{"compound": "monoclinic Si6C5Ge", "space_group": "Cm, monoclinic", "system": "biaxial ε∥ = -1.2%, (001) plane", "method": "PET-OMAD-S (machine-learned potential)", "volume [Å³ per atom]": 11}
{"compound": "monoclinic KFeSe2", "space_group": "C2/c, monoclinic", "method": "MACE-MPA-0 (machine-learned potential)", "remark": "doubtful: it relaxed to a cell whose proportions differ from the given one's by over 8%", "volume [Å³ per atom]": 27}
{"compound": "hexagonal ordered In0.5Ga0.5S0.5Se0.5", "space_group": "P-6m2, hexagonal", "system": "biaxial ε∥ = -1%, (0001) plane", "method": "PET-MAD-S 1.6+D3(BJ) (machine-learned potential)", "volume [Å³ per atom]": 25}
{"compound": "Sr2ZnBi2", "space_group": "Ibam", "method": "PBE+D3", "volume [Å³ per atom]": 34}
{"compound": "monoclinic Ta2W2Mo3", "space_group": "C2/m, monoclinic", "system": "biaxial ε∥ = -0.8%, (001) plane", "method": "PET-OMat-S (machine-learned potential)", "volume [Å³ per atom]": 16}
{"compound": "tetragonal La2MnSb4", "space_group": "P-4m2, tetragonal", "method": "PET-OMat-S (machine-learned potential)", "volume [Å³ per atom]": 29}
{"compound": "Ruddlesden-Popper strontium orthostannate", "space_group": "I4/mmm, tetragonal", "system": "biaxial ε∥ = +0.5%, (001) plane", "method": "rigid-ion Morse (force field)", "volume [Å³ per atom]": 15}
{"compound": "orthorhombic NaZnVO4", "space_group": "Cmcm, orthorhombic", "method": "PET-OMat-S (machine-learned potential)", "volume [Å³ per atom]": 13}
{"compound": "NdVO4", "space_group": "I41/amd", "method": "PBE+U", "volume [Å³ per atom]": 15, "expt.": "volume = 14.39 Å³/atom (diffraction)"}
{"compound": "cubic Na3ZnYSe4", "space_group": "P-43m, cubic", "method": "r2SCAN meta-GGA", "volume [Å³ per atom]": 28}
{"compound": "GeSSe", "space_group": "Pc", "method": "PET-MAD-S 1.6 (machine-learned potential)", "volume [Å³ per atom]": 26}
{"compound": "HfZr3O8", "space_group": "Pmm2", "system": "-1% biaxial strain in the (001) plane", "method": "DFT (PBEsol)", "volume [Å³ per atom]": 11}
{"compound": "trigonal MgCdPI", "space_group": "P3m1, trigonal", "system": "biaxial ε∥ = -1%, (0001) plane", "method": "PBEsol+D3(BJ)", "volume [Å³ per atom]": 28}
{"compound": "xenotime yttrium phosphate", "method": "PET-OMAD-S (machine-learned potential)", "volume [Å³ per atom]": 12, "expt.": "volume = 11.90 Å³/atom (diffraction)"}
{"compound": "hexagonal EuY2Ni9Ga6", "space_group": "P6/mmm, hexagonal", "method": "PBE+U", "volume [Å³ per atom]": 15}
{"compound": "hcp lanthanum", "method": "MACE-MPA-0 (machine-learned potential)", "volume [Å³ per atom]": 37, "expt.": "La (Fm-3m): volume = 37.13 Å³/atom (diffraction)"}